DFT results

LiCdSb in F-43m by r2SCAN -> average volume per atom 24.9 Å³/atom
CuAl$_2$Ge$_2$As$_5$ in No. 5, gap: HSE06, wavelength: 589, thickness: 500 by r2SCAN+rVV10 with independent particles and HSE06's gap, where absorption reaches 1 per μm (remark: by direct transitions alone, 0.20 eV above the indirect gap) -> photon energy at which the absorption coefficient reaches 1 μm⁻¹ 1.41 eV
delafossite copper scandium oxide in No. 166, temperature: 300 by r2SCAN -> maximum directional lattice thermal conductivity at 300 K from the Boltzmann transport equation with r2SCAN 29.94 W/m·K, smallest principal value of the lattice thermal conductivity tensor at 300 K from the Boltzmann transport equation with r²SCAN 19.37 W/m·K, highest-to-lowest directional ratio of lattice thermal conductivity κ$_l$ at 300 K obtained by solving the BTE with r2SCAN force constants 1.55, isotopically pure average lattice thermal conductivity at 300 K (r2SCAN, BTE) 23.35 W/m·K, average phonon linewidth-to-frequency ratio at 300 K from the Boltzmann transport equation with r2SCAN 1.6 %, fraction of the phonon thermal conductivity carried by interband tunneling at 300 K (r2SCAN BTE) 1 %
LiCaBr$_3$ in No. 44 by r2SCAN -> ρ 3.30 g/cc, decomposition energy (negative if stable) 28 meV per atom, cohesive energy (E$_{coh}$) 3.59 eV per atom
matlockite-type calcium bromide fluoride by HSE06 -> calculated band gap 6.59 eV
InCl (indium monochloride) in No. 63 by a calculation of masses (PBEsol's bands fitted to HSE06's, without spin-orbit coupling) -> n-type Fermi surface complexity factor N$_v$*K* from HSE06 2.1, HSE06 electron DOS mass 0.47 m0, HSE06 conduction-band effective mass in the light-mass direction 0.18 m0, maximum eigenvalue of the electron effective mass tensor at the HSE06 level 0.39 m0, minimum vertical separation between the two lowest conduction bands near the CBM (HSE06) 1.14 eV, assured N$_v$*K* for electrons (HSE06) 2.1
scheelite-type YAsO4 in I41/a by HSE06 -> average volume per atom 11.6 Å³/atom; vs observed: YAsO4 (I41/amd): volume = 12.40 Å³/atom (diffraction)
ScReC$_2$ in No. 166 by r2SCAN -> ρ 9.78 g/cc, decomposition energy (negative if stable) 178 meV per atom, cohesive energy (E$_{coh}$) 6.97 eV per atom, density of states at the Fermi level 0.22 per eV per atom
Rb$_3$NaGe$_4$ in No. 63, temperature: 300 by Boltzmann equation in r2SCAN -> κ$_l$,avg (300 K, phonon BTE, r2SCAN) 0.35 W/m·K
PdTe2 in P-3m1 by r2SCAN+rVV10, for the best-conducting or the mean polarisation -> E$_{pl}$ of the lowest plasmon mode (best-conducting or average polarization) 18.69 eV
wurtzite-derived orthorhombic zinc tin nitride in No. 33 by r2SCAN+rVV10 -> average electron effective mass 0.08 m0
PbTh2ON in I-4m2 by phonons alone in r2SCAN, at 300 K -> electron mean free path at 300 K 6.9 nm
SrMgCd$_2$ in No. 63, wavelength: 300, thickness: 10 by PBE, for the best-conducting or the mean polarisation -> E$_{pl}$ of the lowest plasmon mode (best-conducting or average polarization) 8.10 eV
K$_2$RhC$_2$ in No. 164 by r2SCAN+rVV10 -> plasma frequency anisotropy ω$_p$,max/ω$_p$,mid 23.5
Lu2Ge2O7 in P41212 by r2SCAN -> bulk modulus B 157 GPa
ScCuZnP$_2$ in No. 156 by HSE06 -> calculated minimum direct energy gap 1.10 eV
Rb$_2$Li$_2$GeO$_4$ in No. 2 by HSE06 -> magnetic moment 0.00 Bohr magnetons per atom
MgFe$_2$Co$_2$Si$_3$ in No. 115 by r2SCAN -> average volume per atom 10.8 Å³/atom
Li3SbO3 in R3m by r2SCAN -> ρ 3.93 g/cc, decomposition energy (negative if stable) 182 meV per atom, cohesive energy (E$_{coh}$) 4.00 eV per atom
Tc5Si3 in I4/mcm by r2SCAN -> ρ 8.97 g/cc, decomposition energy (negative if stable) 24 meV per atom, cohesive energy (E$_{coh}$) 6.09 eV per atom, density of states at the Fermi level 0.82 per eV per atom; vs observed: Tc5Si3 (phase not stated): density = 8.968 g/cm³ (X-ray)
Li$_3$Be$_3$SiAs$_2$ in No. 187 by r2SCAN -> average volume per atom 14.2 Å³/atom
MgZnCl4 in I-4 by rev-vdW-DF2 -> ρ 2.47 g/cc, decomposition energy (negative if stable) 56 meV per atom
Pb$_2$RhF$_7$ in No. 14 by r2SCAN (remark: without LO-TO splitting) -> top zone-centre optical mode 536 cm⁻¹
KNa$_2$S in No. 164 by r2SCAN -> average volume per atom 34.3 Å³/atom